Calculated properties

## rock-salt scandium monoselenide, +1.5% biaxial strain in the (110) plane
optB88-vdW results
remark: without LO-TO splitting
highest-frequency Γ mode without LO–TO splitting: 232 cm⁻¹

## double perovskite strontium aluminum niobate, +1% biaxial strain in the (001) plane
DFT (PBEsol) results
remark: without LO-TO splitting
highest-frequency Γ mode without LO–TO splitting: 825 cm⁻¹

## chalcopyrite MgSiN2 [I-42d]
DFT (PBEsol) results
remark: without LO-TO splitting
highest-frequency Γ mode without LO–TO splitting: 866 cm⁻¹
observed: MgSiN2 (wurtzite-derived orthorhombic, Pna21): highest zone-centre phonon = 1026 cm⁻¹ (powder, Raman)

## VMnGa [I4mm, No. 107], -1.5% uniaxial strain along [001]
PET-OMat-S (machine-learned potential) results
remark: without LO-TO splitting
highest-frequency Γ mode without LO–TO splitting: 314 cm⁻¹